Task: estimate the r²SCAN result for SD-Li2PNO2 (+3% biaxial strain in the (010) plane) (remark: doubtful).
Answer: orientationally averaged effective hole mass (harmonic average) 7.683 mₑ

Task: estimate the MACE-MPA-0 (machine-learned potential) result for Sn2Si3C4Ge in R3m (+1% biaxial strain in the (0001) plane, other dimensions held).
Answer: E(ε) − E(0) 2.601 meV per atom and average in-plane stress (tensile positive) 2.761 GPa

Task: estimate the PBE+D3(BJ) result for orthorhombic ordered W0.75Mo0.25Se2 in Pmm2.
Answer: orientationally averaged effective hole mass (harmonic average) 0.882 mₑ

Task: estimate the PBE+D3(BJ) result for trigonal MgAl2SiO6 in P-3m1.
Answer: effective mass of electrons 0.47 mₑ

Q: What does PBE give for ZrTaSi2 in Pmm2?
A: The volume per atom is 17.0 A^3/atom.

Task: estimate the r²SCAN result for a two-dimensional structure of tantalum(IV) selenide.
Answer: E_vac − EF 5.50 eV

Q: What does PBEsol give for sphalerite-type cadmium(II) selenide (+0.75% shear strain between [001] and [110])?
A: The E(ε) − E(0) is 0.121 meV per atom and the τ_shear is 0.167 GPa.

Q: What does PBEsol give for tetragonal niobium zirconium nitride (Nb2ZrN3) in I4/mmm?
A: The crystal density is 8.068 g/cm^3, the average nearest-neighbor distance is 2.178 angstrom, the cell length a is 3.134 angstrom, the length of lattice vector c is 13.37 angstrom and the ⟨dNN⟩ (Nb site, 6-fold coordination) is 2.224 angstrom.

Q: What does SevenNet-l3i5 (machine-learned potential) give for a two-dimensional structure of Sb2STe2 (+2.25% biaxial strain in its plane)?
A: The E(ε) − E(0) is 5.725 meV per atom and the mean normal membrane stress (tension positive) is 1.300 N/m.

Q: What does mBJ give for tetragonal lead zirconium oxide (Pb3Zr2O7) in I4/mmm (at 3 GPa)?
A: The orientationally averaged effective hole mass (harmonic average) is 0.626 mₑ.

Q: What does PBEsol give for SrBiNO2 in I4/mcm (at 2.5 GPa)?
A: The calculated Eg is 0.00 eV.

Q: What does PET-OMat-S (machine-learned potential) give for monoclinic titanium vanadium niobium oxide (TiV2NbO8) in Pm (-3% uniaxial strain along [001]) (remark: doubtful: it relaxed to a cell whose proportions differ from the given one's by over 8%)?
A: The E(ε) − E(0) is 1.545 meV per atom and the uniaxial stress (tension positive) is -0.907 GPa.

Task: estimate the PBEsol result for WFeZn2 in P4/mmm.
Answer: calculated Eg 0.00 eV

Q: What does PET-MAD-S 1.6+D3(BJ) (machine-learned potential) give for β-tetrabromosilane (+0.5% biaxial strain in the (100) plane)?
A: The volume per atom is 33.5 A^3/atom.
Experiment gives unstrained SiBr4 (P21/c) a volume of 33.91 Å³/atom (147 K, diffraction).

Task: estimate the PBE result for rhombohedral ordered GaP0.6As0.4 in R3m (-2.25% biaxial strain in the (0001) plane, other dimensions held).
Answer: E(ε) − E(0) 13.69 meV per atom and average in-plane stress (tensile positive) -4.505 GPa

Task: estimate the PBEsol result for orthorhombic strontium bismuth tantalum oxide (Sr2BiTaO6) in Pmm2 (at 6 GPa) (remark: doubtful).
Answer: orientationally averaged effective hole mass (harmonic average) 1.215 mₑ